Simulation summary

At the DFT-r2SCAN level, monoclinic Mg₂PtAg₂Pd in Pm, No. 6 shows a volume of 16.4 Å³/atom.

At the DFT-PBEsol level, orthorhombic Ti₁₂HfIn₃ in Imm2, No. 44 shows a volume of 17.6 Å³/atom.

At the HISS level, a 2D slab of monoclinic In₆TeS₂Se₃ in Cm, No. 8 (2-layer) shows a computed band gap of 2.19 eV.

At the DFT-PBEsol level, LaCu2F6 in C2/m shows a bulk modulus of 48 GPa.

According to DFT-HSE06, Zr2V2CuAg3Ga8 in Fmm2 (remark: doubtful) has a formation energy of -0.21 eV/atom.

At the DFT-PBEsol level, orthorhombic VCoSi in Pnma, No. 62 shows a volume of 11.7 Å³/atom. Experimentally, it has a volume of 12.23 Å³/atom (293 K, diffraction).

According to MACE-MPA-0 (machine-learned potential), an oxygen atom occupying a nitrogen lattice site (next to 4 In) in rhombohedral In₄GaAlN₆ in R3, No. 146 (substitution level 1/12) has a substitution energy of -2.92 eV.

According to DFT-PBEsol, a neutral vacant hafnium site (site 2 of 2) in hexagonal ordered Hf₂CSi₀.₅Ge₀.₅ in P6̄m2, No. 187 (32-atom supercell, referenced to the pure elements) (remark: doubtful) has a formation energy of 4.86 eV.